Calculated properties

According to HSE06+D3, orthorhombic CIF3 (space group Cmc21, no. 36) (remark: doubtful: two programs disagree under rev-vdW-DF2) has a mean atomic volume of 21.5 Å³/atom.
At the PET-OMat-S (machine-learned potential) level, tetragonal Ta2MoSi2 (space group P4/mbm, no. 127) shows a mean atomic volume of 15.4 Å³/atom.
At the MACE-MPA-0 (machine-learned potential) level, Al5Zn (space group Pmma) shows a mean atomic volume of 16.3 Å³/atom.
At the DFT-LDA level, BaSrCa2Zn4Ge4 (space group C2/m) shows a mean atomic volume of 22.1 Å³/atom.
At the HSE06 hybrid DFT level, orthorhombic Ca3SnF2 (space group Cmcm, no. 63) (P = 1.5 GPa) shows a mean atomic volume of 22.4 Å³/atom.
According to r2SCAN meta-GGA, tetragonal Ba5AuZn4 (space group P4/mmm, no. 123) (+0.75% axial strain in the [100] direction) has a mean atomic volume of 33.5 Å³/atom.
At the r2SCAN meta-GGA level, Mg4ZnCdSe6 (space group C2) shows a mean atomic volume of 20.7 Å³/atom.
According to SCAN+rVV10, hexagonal Hf2Ti2Al3 (space group P6/mmm, no. 191) (+1.5% axial strain in the [1-100] direction) has a mean atomic volume of 17.4 Å³/atom.
According to DFT (PBEsol), cubic ZnPtSn (space group F-43m, no. 216) has a mean atomic volume of 19.3 Å³/atom.
At the DFT (PBEsol) level, monoclinic In4S4SeTe (space group C2/m, no. 12) shows a mean atomic volume of 22.8 Å³/atom.
Measurements on ZnGeP2 (I-42d) find a volume of 20.05 Å³/atom (diffraction). At the vdW-DF2 level, chalcopyrite ZnGeP2 shows a mean atomic volume of 22.6 Å³/atom.
Experimentally, Au3In (Pmmn) has a volume of 17.98 Å³/atom (diffraction). At the SOGGA level, orthorhombic Au3In (space group Pmmn, no. 59) shows a mean atomic volume of 17.6 Å³/atom.
At the HSE06+D3(BJ) level, HfZr2TiTe8 (space group P2/m) (at 4 GPa) shows a mean atomic volume of 24.9 Å³/atom.
According to r²SCAN+D3(BJ), trigonal VHf2Pt2S10 (space group P-3m1, no. 164) has a mean atomic volume of 19.9 Å³/atom.
At the DFT (PBEsol) level, Mn2B2Si (space group Cmmm) shows a mean atomic volume of 8.4 Å³/atom.
At the r2SCAN meta-GGA level, trigonal BaRhSO6 (space group P312, no. 149) shows a mean atomic volume of 13.4 Å³/atom.
According to r²SCAN+rVV10, Ge3S5Se (space group R3) has a mean atomic volume of 20.3 Å³/atom.
At the SevenNet-l3i5 (machine-learned potential) level, Cu2Ni3Sn2 (space group C2/m) shows a mean atomic volume of 16.0 Å³/atom.
At the PET-OMAD-S (machine-learned potential) level, trigonal MgPd3Cu2 (space group P-3m1, no. 164) (+1.5% isotropic strain within the (10-10) plane) shows a mean atomic volume of 13.9 Å³/atom.
According to PET-OMat-S (machine-learned potential), tetragonal Au2CuSn (space group P4/mmm, no. 123) has a mean atomic volume of 18.0 Å³/atom.
According to DFT (PBEsol), trigonal NpH3 (space group P-3m1, no. 164) (+2.4% isotropic strain within the (0001) plane) has a mean atomic volume of 9.6 Å³/atom.
At the HSE06 hybrid DFT level, tetragonal Pt5PbP (space group P4/mmm, no. 123) (-1.2% isotropic strain within the (110) plane) shows a mean atomic volume of 16.0 Å³/atom.
In experiments on C18H15NO2 (P21), the volume is 9.53 Å³/atom (193 K, diffraction). According to MACE-MPA-0+D3(BJ) (machine-learned potential), monoclinic C18H15NO2 (space group P21, no. 4) has a mean atomic volume of 9.7 Å³/atom.
At the DFT (PBEsol) level, monoclinic NaAuTe2 (space group C2/m, no. 12) (-1% isotropic strain within the (001) plane) shows a mean atomic volume of 30.8 Å³/atom.
According to DFT (PBEsol), cubic CaCoZn3 (space group Pm-3m, no. 221) has a mean atomic volume of 18.6 Å³/atom.
As measured, FeCN2 (P63/mmc) has a volume of 10.87 Å³/atom (293 K, diffraction). At the SevenNet-l3i5 (machine-learned potential) level, hexagonal FeCN2 (space group P-6m2, no. 187) shows a mean atomic volume of 10.5 Å³/atom.
According to r²SCAN+D3(BJ), C8H6Te2 (space group P21/c) has a mean atomic volume of 13.4 Å³/atom.
At the DFT (PBEsol) level, monoclinic Ni4Sn3Sb (space group Cm, no. 8) shows a mean atomic volume of 16.7 Å³/atom.
According to SevenNet-l3i5 (machine-learned potential), Ti5W3CN3 (space group Imm2) (at 8 GPa) has a mean atomic volume of 12.0 Å³/atom.
At the MACE-MPA-0 (machine-learned potential) level, monoclinic BaSiP2O8 (space group C2/m, no. 12) (-0.8% isotropic strain within the (001) plane) shows a mean atomic volume of 12.9 Å³/atom.
At the PET-OMat-S (machine-learned potential) level, cubic MnPtFeSn (space group F-43m, no. 216) (P = 4 GPa) shows a mean atomic volume of 14.9 Å³/atom.
According to r2SCAN meta-GGA, hexagonal Hf6NiGa2 (space group P-62m, no. 189) (-1.5% axial strain in the [0001] direction) has a mean atomic volume of 18.9 Å³/atom.